DFT results

tetragonal rutile tin dioxide by r2SCAN+rVV10 => shear modulus (isotropic average) 98.3 GPa, polycrystalline Young's modulus E 256 GPa, aggregate Poisson's ratio 0.300, c11 259 GPa, c12 183 GPa, c13 156 GPa [expt.: shear modulus = 101.7 GPa, Young's modulus = 262 GPa (single crystal, Voigt-Reuss-Hill average of ultrasonic elastic constants), Poisson's ratio = 0.294 (rutile, 298 K, Hill average from single-crystal constants, ultrasonic pulse), C11 = 261.7 GPa (cassiterite (rutile structure), 298 K), C12 = 177.2 GPa (single crystal), C13 = 155.5 GPa (single crystal)]
neodymium hexaboride [Pm-3m, cubic] by LAK => shear modulus (isotropic average) 117 GPa, polycrystalline Young's modulus E 289 GPa, aggregate Poisson's ratio 0.232, c11 482 GPa, c12 28.9 GPa, c13 28.9 GPa [expt.: C11 = 469 GPa (single crystal, 200 K, ultrasonic), C12 = 73 GPa (single crystal, 200 K, ultrasonic)]